Within r2SCAN, W2SiO6 (C2/m, #12) is found to have a theoretical density of 6.83 g/cm³, a signed distance to the hull of all other phases (positive above) of 59 meV/atom and a cohesion energy of 6.53 eV/atom.
Sc2PdBaO6 (P63/mcm, #193) was studied in r2SCAN, where its calculated VBM–CBM gap equals 2.55 eV.
Within r2SCAN, AlPd2Mn2 (I4/mmm, #139) is found to have a maximum magnetic moment on an individual atom of 3.89 μB, a magnetization of 0.00 T, a magnitude of the spin polarization at the Fermi level of 0.00 % and a ferromagnetic stabilization energy relative to the lowest competing magnetic order of -254 meV per magnetic atom.
Within rev-vdW-DF2, Bi2PoTe2 (R-3m, #166) is found to have a formation energy per atom of -0.17 eV/atom.
LuEr2C2 (I41/amd, #141) was studied in r2SCAN, where its theoretical density equals 9.12 g/cm³, its signed distance to the hull of all other phases (positive above) equals 57 meV/atom and its N(E_F) equals 0.37 per eV per atom.
Within PET-OMat, harmonic, on a structure that the potential relaxed and DFT didn't, Ba2CaMnSe4 (P21/m) is found to have a lowest Γ-point optical phonon frequency from a machine-learned potential (negative if imaginary) of 44 1/cm, an ω_max(Γ) (MLIP, no LO-TO splitting) of 234 1/cm, a phonon ω_min over cell-doubling q (ML potential, < 0 if imaginary) of 26 1/cm, a most negative phonon frequency (MLIP, 0 if no imaginary modes) of 0 1/cm, a highest phonon frequency from a machine-learned interatomic potential of 240 1/cm and a MLIP-predicted mean phonon wavenumber of 118 1/cm.
Within r2SCAN, Ga3Mn (P42/mnm, #136) is found to have a theoretical density of 6.61 g/cm³, a signed distance to the hull of all other phases (positive above) of 66 meV/atom, a cohesion energy of 3.03 eV/atom and a N(E_F) of 0.14 per eV per atom.
Within PBEsol+DMFT at 600 K with a fixed double counting, paramagnetic, Co2Te3 (R-3) (double counting: fixed, bands: pbesol, kelvin: 600) is found to have a DMFT gap in the paramagnetic phase of 0.0 eV, a m*/m_DFT from DMFT of 1.37, a Sommerfeld coefficient γ per formula unit from DMFT of 11.8 mJ/(mol K²), a largest screened local moment along one axis from paramagnetic DMFT of 0.40 μB and a largest equal-time local moment along one axis in DMFT of 1.40 μB.
Cs2Se2O7 (P1) was studied in the RPA on formation and cohesion (on r2SCAN's orbitals), where its ACFDT-RPA formation energy equals -1.28 eV/atom.
Within LDA, Au2CoFe (P4/mmm, #123) (compare: mixture) is found to have a calculated LDA band gap of 0.00 eV.
NaTaWN4 (Pm) was studied in r2SCAN, where its theoretical density equals 7.85 g/cm³, its signed distance to the hull of all other phases (positive above) equals 58 meV/atom and its cohesion energy equals 5.95 eV/atom.
A (10-11) slab of CuPt-ordered InSb0.5As0.5 was studied in r2SCAN+rVV10, where its surface energy equals 0.68 J/m².
Within a learned potential, on a structure that the potential relaxed and DFT didn't, Al7Ta6 (R-3m, #166) is found to have a MLIP-relaxed volume (no DFT relaxation) of 16.01 Å³/atom, a MLFF formation energy E_form of the MLFF-optimised structure without DFT re-optimisation of -0.280 eV/atom and a machine-learned force field energy above the hull of competing phases (MLFF-optimised geometry, not optimised by DFT) of 30 meV/atom.
Within r2SCAN, Chevrel-phase Mo6NiTe8 (P-1, #2) is found to have an atomic volume of 24.2 Å³/atom.
Sr4O2(SO4)S (P1) was studied in r2SCAN, where its theoretical density equals 4.03 g/cm³, its signed distance to the hull of all other phases (positive above) equals 87 meV/atom and its cohesion energy equals 5.04 eV/atom.
Experimentally, RuNiLa2O6 (P21/c) has a volume of 12.28 Å³/atom (diffraction). Within r2SCANh, double perovskite RuNiLa2O6 is found to have an atomic volume of 12.2 Å³/atom.
SiP2O7 (silicon pyrophosphate) (P-1, #2) was studied in r2SCAN, where its net spin moment equals 0.00 μB per atom.
SnHgSr2 (Fm-3m, #225) was studied in r2SCAN+rVV10, where its shear elastic modulus equals 27 GPa and its Young's modulus (Y) equals 64 GPa.
Sn2FeGe (P42/mnm, #136) was studied in r2SCAN, where its formation energy per atom equals 0.26 eV/atom.
NiNa2KO2 (I4/mmm, #139) was studied in r2SCAN, where its atomic volume equals 16.2 Å³/atom.
Within r2SCAN+rVV10, Fe2SiO3Se (Ima2) is found to have an atomic volume of 16.3 Å³/atom.
Ag2Ge2RuS5 (Cc) was studied in r2SCAN+rVV10, where its theoretical density equals 5.36 g/cm³, its signed distance to the hull of all other phases (positive above) equals 133 meV/atom, its cohesion energy equals 3.92 eV/atom and its N(E_F) equals 0.21 per eV per atom.
NiP2Se7 (C2/m, #12) was studied in r2SCAN+rVV10, where its formation energy per atom equals -0.13 eV/atom.
HgBrF2 (P21/c, #14) (start: r²SCAN) was studied in G₀W₀@r2SCAN, where its min. E_g^dir (G0W0, r2SCAN start) equals 3.13 eV and its energy of the minimum direct gap above E_g in r²SCAN-based G₀W₀ equals 0.44 eV.
HfInTe3 (C2/m, #12) was studied in r2SCAN+rVV10, where its atomic volume equals 33.1 Å³/atom.
Within r2SCAN+rVV10, MgCO3·5H2O (P-1) is found to have a bulk modulus B_0 of 44 GPa.
A (310) slab of Ti2MgTe4 (Fd-3m, #227) was studied in r2SCAN+rVV10, where its surface energy equals 0.57 J/m².
Li6Cd2O8 (R3m, #160) was studied in r2SCAN+rVV10, where its atomic volume equals 9.7 Å³/atom.
Within r2SCAN+rVV10, Zr3Se5 (P-1, #2) is found to have an atomic volume of 24.1 Å³/atom.
Li6Tc3N6HF2 (P63/mmc) was studied in HSE06, where its atomic volume equals 8.5 Å³/atom.
Within HSE06, BiFeO3 (bismuth ferrite) (Cc, #9) is found to have a calculated VBM–CBM gap of 2.95 eV.
Within r2SCAN+rVV10, SrSnGe3 (R-3m) is found to have a theoretical density of 5.28 g/cm³, a signed distance to the hull of all other phases (positive above) of 77 meV/atom, a cohesion energy of 3.81 eV/atom and a N(E_F) of 0.10 per eV per atom.